formula; symmetry; case; theory; result; measured
trigonal PtMgSc3P5; P3m1, no. 156; -; r²SCAN+rVV10; "ρ 4.70 g/cm^3; energy relative to competing phases 106 meV/atom; cohesive energy (E_coh) 5.08 eV/atom; D(EF) 0.18 per eV per atom"; -
cubic CoVLiGe; F-43m, no. 216; j: 0.3, double counting: fixed, bands: pbesol, kelvin: 600; PBEsol+DMFT at 600 K with J = 0.3 eV and a fixed double counting, paramagnetic; "paramagnetic DMFT band gap 0.0 eV; mass renormalisation factor within DMFT 1.42; DMFT electronic specific heat coefficient per formula unit 27.5 mJ/(mol K²); largest dynamically screened local magnetic moment along a single axis in the paramagnetic phase (DMFT) 0.58 μ_B; largest equal-time local moment along one axis in DMFT 1.77 μ_B"; -
Ge3Sb16Se30; P3m1; orbitals: Ge Sb Se; r²SCAN+rVV10; "IP of the freestanding monolayer 5.31 eV; vacuum level difference across the freestanding monolayer 0.37 eV; calculated band gap shift of the free-standing single layer relative to the bulk -0.01 eV; isolated-layer net areal moment density m/A 0 μB per nm²; exfoliation energy per unit area 7.2 meV Å⁻²"; -
rhombohedral Fe8Ge; R-3, no. 148; -; r²SCAN+rVV10; ΔEf -0.06 eV/atom; -
monoclinic AlSiO2N; Cc, no. 9; -; HSE06; calculated bandgap energy 5.66 eV; -
tetragonal Ga2NbTiHf2; P-4m2, no. 115; compare: mixture; BEEF-vdW against the same mixture relaxed again; reaction energy for formation from competing phases with the BEEF-vdW functional 38 meV/atom; -
CoNi; Pmma; -; r2SCAN; "maximum magnetic moment on an individual atom 2.04 μ_B; spontaneous magnetization 1.45 T; magnitude of the spin polarization at the Fermi level 52 %; energy of the lowest non-ferromagnetic order relative to the ferromagnetic state 102 meV per magnetic atom"; CoNi (alloy, Fm-3m): ordered moment = 1.8 μB (for Co, neutron diffuse scattering), saturation moment per atom = 1.235 μB (magnetic induction)
hexagonal Cr3Ti3GeSiSb; P-6, no. 174; double counting: fixed, bands: pbesol, kelvin: 600; PBEsol+DMFT at 600 K with a fixed double counting; magnetic-ion character at the poorer band edge in DMFT, set to 0 if gapless or if a wide band determines the gap 0.00 %; -
monoclinic Ti2PtO6; P2/m, no. 10; -; r2SCAN; ΔEf -2.41 eV/atom; -
Ca3NbO5; P1; -; r2SCAN; "ρ 4.16 g/cm^3; energy relative to competing phases 102 meV/atom; cohesive energy (E_coh) 6.06 eV/atom"; -
rhombohedral BiLiSe2(10-14); R-3m, no. 166; -; r²SCAN+rVV10; surface energy γ 0.40 J m⁻²; -
triclinic Ca4HfSi4O14·5H2O; P1, no. 1; -; r²SCAN+rVV10; "ρ 3.25 g/cm^3; energy relative to competing phases 54 meV/atom; cohesive energy (E_coh) 5.38 eV/atom"; -